First-principles data

DFT (LDA) gives monoclinic MoSSe [Cm, No. 8] a theoretical energy band gap of 0.79 eV. When MoSSe (P3m1) is measured, the optical gap is 1.68 eV (film, 1 layer, photoluminescence). DFT-PBEsol gives the (111) surface of fluorite-type CoSi2 [Fm-3m] (15.3 Å film) a mean nearest-neighbor separation of 2.288 Å, a distance between the top and bottom atomic planes of the slab of 13.61 Å and a shortest nearest-neighbor distance of 2.269 Å. r2SCAN+rVV10 gives a 2D form of triclinic F₁₂MnSb₂ [P1̄, No. 2] (layer number N = 1) a highest spin moment of any atom of 4.245 μ_B. DFT-r2SCAN predicts that Sn2TeS [P4/mmm] has a theoretical energy band gap of 0.00 eV. rev-vdW-DF2 gives the Ga_Pt defect in trigonal PtS₄Sn [P3m1, No. 156] (site fraction 1/4) a length of lattice vector a of 3.629 Å, a cell parameter along the c axis of 10.89 Å, an avg. dopant–NN distance (6 neighbors) of 2.492 Å and a volume change per atom of -1.901 %. DFT-PBEsol gives the (010) surface plane of monoclinic Al₃N₄Sc [Cm, No. 8] (8.0 Å thick) a surface energy γ of 1.88 J/m2. DFT (LDA) predicts that GaS [R3m] has a mean atomic volume of 20.8 Å^3/atom. Experiment gives GaS (P63/mmc) a volume of 21.57 Å³/atom (diffraction). DFT-PBE gives spinel cadmium chromium selenide a net spin moment of 0.86 μB/atom. Measurements on it find a saturation moment per atom of 0.8543 μB (magnetometry). r2SCAN+D3(BJ) gives a sheet of SnGeS2Se2 [P2/m] (1 layer) (remark: doubtful: it includes the strain energy of another functional's geometry) an E_f of -0.29 eV atom⁻¹. SCAN predicts that the (111) surface plane of cubic indium [Im3̄m, No. 229] (10.7 Å thick) (remark: doubtful: it includes the strain energy of another functional's geometry) has a surface energy γ of 0.30 J/m2. Experimentally, In (I4/mmm) has a mean surface energy of 0.63 J/m² (generally measured just below the melting point). DFT-r2SCAN gives monoclinic Al₂InN₆Sc₃ [Cm, No. 8] a directionally averaged hole effective mass (harmonic mean) of 0.611 m_0 and a ΔH_mix relative to ScInN₂ (Cm) and ScAlN₂ (Cm) of 67.97 meV/atom. PBEsol+U gives orthorhombic NbO₄Ru [Cmmm, No. 65] a net spin moment of 0.03 μB/atom. PBE+D3(BJ) gives the (100) surface plane of orthorhombic Ag₃Sb [Pmmn, No. 59] (9.6 Å thick) a D(E) averaged from about 0.2 eV below to about 0.2 eV above E_F of 0.223 states/eV per atom. PET-OMAD-S (machine-learned potential) predicts that the (010) surface plane of orthorhombic AsCd [Pbca, No. 61] (11.7 Å thick) has a surface energy γ of 0.51 J/m2. DFT-r2SCAN predicts that a neutral Cd interstitial in ZnCd3S4 [P-43m] (32-atom cell) has a max. displacement of host atoms of 0.207 Å. DFT-PBE gives the (001) surface plane of orthorhombic Co₃Cu₂ [Immm, No. 71] (12.6 Å thick) a D(E) averaged from about 0.2 eV below to about 0.2 eV above E_F of 1.023 states/eV per atom, a spin polarization P close to the Fermi level of -67.04 % and a highest spin moment of any atom of 1.662 μ_B.